Relaxed structures from a DFT study of Co on Zn's site in ZnS (F-43m)

They can include metastable forms and reference structures, such as a clean host or a free molecule. Learned potentials proposed many of the starting structures, and made any amorphous part.

A periodic cell (CoS27Zn26, charge -3, net moment 2 μB), relaxed in DD-RSH-CAM with forces of up to 0.11 eV/Å left:
54
Lattice="-8.0852 0 8.0852 0 8.0852 8.0852 -8.0852 8.0852 0" pbc="T T T"
S -4.049 4.043 4.033
S -6.742 6.735 4.032
S -9.434 9.428 4.024
Zn -2.694 2.701 5.374
Zn -5.401 5.395 5.386
Zn -8.092 8.085 5.38
S -6.741 4.03 6.727
S -9.443 6.729 6.729
S -4.045 6.734 6.729
S -12.127 9.434 6.721
S -6.748 9.435 6.731
S -9.437 12.135 6.719
Zn -8.095 5.377 8.076
Zn -2.713 5.382 8.082
Zn -10.793 8.085 8.08
Zn -5.398 8.085 8.074
Zn -13.514 10.742 8.09
Zn -8.094 10.798 8.078
Co -8.187 16.087 8.152
S -9.438 4.017 9.422
S -12.137 6.725 9.423
S -6.747 6.729 9.425
S -14.838 9.401 9.397
S -9.44 9.435 9.424
S -4.039 9.427 9.417
S -12.151 12.107 9.413
S -6.734 12.133 9.421
S -9.495 14.741 9.491
Zn -13.501 8.108 10.744
Zn -16.138 10.745 10.735
Zn -10.78 5.387 10.762
Zn -5.395 5.381 10.774
Zn -8.097 8.086 10.777
Zn -2.705 8.074 10.774
Zn -10.796 10.786 10.778
Zn -5.39 10.785 10.761
Zn -8.092 13.463 10.786
S -9.439 6.724 12.119
S -12.134 9.416 12.116
S -6.736 9.433 12.11
S -14.836 12.119 12.118
S -9.431 12.108 12.133
S -12.15 14.822 12.134
Zn -10.763 8.107 13.48
Zn -5.424 8.076 13.491
Zn -8.103 10.748 13.49
Zn -13.475 10.782 13.459
Zn -16.138 13.504 13.483
Zn -10.792 13.466 13.463
S -9.418 9.413 14.809
S -12.134 12.12 14.82
S -14.843 14.849 14.828
Zn -10.753 10.747 16.122
Zn -13.501 13.505 16.122

A periodic cell (CoS27Zn26, charge -2, net moment 1 μB), relaxed in DD-RSH-CAM:
54
Lattice="-8.0852 0 8.0852 0 8.0852 8.0852 -8.0852 8.0852 0" pbc="T T T"
Zn -2.697 5.367 2.68
Zn -5.404 8.079 2.683
S -4.051 4.017 4.037
S -6.743 6.712 4.038
S -9.443 9.416 4.032
Zn -5.406 5.368 5.391
Zn -8.091 8.074 5.373
Zn -2.703 8.079 5.381
Zn -10.784 10.765 5.388
S -6.75 4.008 6.734
S -9.443 6.721 6.729
S -4.05 6.713 6.728
S -12.142 9.416 6.728
S -6.742 9.422 6.725
S -9.44 12.121 6.73
Co -8.107 0.134 8.064
Zn -8.093 5.373 8.078
Zn -10.799 8.074 8.08
Zn -5.39 8.074 8.072
Zn -13.494 10.752 8.111
Zn -8.094 10.778 8.077
Zn -10.751 13.504 8.106
S -9.436 4.01 9.422
S -12.134 6.712 9.428
S -6.745 6.724 9.428
S -9.446 9.422 9.429
S -4.047 9.412 9.429
S -12.129 12.128 9.418
S -6.747 12.119 9.425
S -9.403 14.841 9.391
S -14.798 9.42 9.459
Zn -8.12 13.503 10.736
Zn -10.752 16.126 10.737
Zn -8.1 8.075 10.782
Zn -16.147 10.751 10.764
Zn -10.797 10.783 10.78
Zn -5.404 10.765 10.767
Zn -13.477 13.466 10.78
S -9.443 6.711 12.12
S -12.138 9.418 12.119
S -6.741 9.414 12.124
S -14.84 12.128 12.127
S -9.435 12.13 12.113
S -12.138 14.833 12.118
Zn -13.476 10.783 13.459
Zn -8.121 10.756 13.468
Zn -16.149 13.504 13.505
Zn -10.799 13.468 13.457
Zn -13.521 16.125 13.504
S -9.487 9.44 14.769
S -12.144 12.13 14.823
S -14.866 14.841 14.855
Zn -10.787 10.757 16.136
Zn -13.521 13.503 16.137

A periodic cell (CoS27Zn26, charge +3, net moment 2 μB), relaxed in DD-RSH-CAM:
54
Lattice="-8.0852 0 8.0852 0 8.0852 8.0852 -8.0852 8.0852 0" pbc="T T T"
Zn -2.708 0.022 2.704
Zn -5.394 2.711 2.691
Zn -0.015 2.696 2.699
Zn -8.077 5.408 2.703
S -4.04 4.034 4.047
S -6.736 6.731 4.048
S -9.428 9.423 4.052
Zn -5.382 0.019 5.375
Zn -2.689 2.708 5.396
Zn -10.777 5.396 5.392
Zn -5.392 5.392 5.396
Zn -8.082 8.094 5.404
S -6.741 4.021 6.738
S -9.432 6.718 6.738
S -4.046 6.735 6.74
S -12.121 9.422 6.742
S -6.737 9.432 6.74
S -9.425 12.14 6.744
Zn -5.385 2.696 8.067
Zn -13.468 5.408 8.091
Zn -8.085 5.39 8.085
Zn -2.703 5.407 8.073
Zn -10.766 8.095 8.087
Zn -5.401 8.096 8.088
Co -0.003 8.084 8.08
Zn -8.08 10.803 8.089
Zn -2.701 10.782 8.086
S -9.432 4.023 9.43
S -12.122 6.73 9.431
S -6.74 6.722 9.433
S -14.81 9.425 9.447
S -9.429 9.432 9.432
S -4.046 9.426 9.431
S -12.127 12.117 9.431
S -6.737 12.137 9.431
S -9.444 14.818 9.451
Zn -10.778 5.392 10.778
Zn -5.396 5.398 10.776
Zn -13.462 8.086 10.792
Zn -8.083 8.097 10.773
Zn -10.772 10.792 10.78
S -9.431 6.733 12.124
S -12.129 9.427 12.127
S -6.738 9.428 12.126
S -14.828 12.117 12.127
S -9.425 12.121 12.124
S -12.126 14.816 12.127
Zn -8.093 5.407 13.466
Zn -10.786 8.092 13.469
Zn -13.476 10.794 13.481
Zn -8.089 10.78 13.47
S -9.442 9.425 14.816
S -12.128 12.119 14.829
S -14.806 14.818 14.813
